Simulation summary

r2SCAN0 predicts that SnZnP14 (Pnma) (-3% strain applied along the [010] axis) has a calculated Eg^dir of 2.708 eV. Measurements on unstrained SnZnP14 (Pnma) find a band gap of 1.6 eV. HSE06 hybrid DFT predicts that SnCeBa2O6 (Fm-3m) has a calculated Eg^dir of 4.449 eV.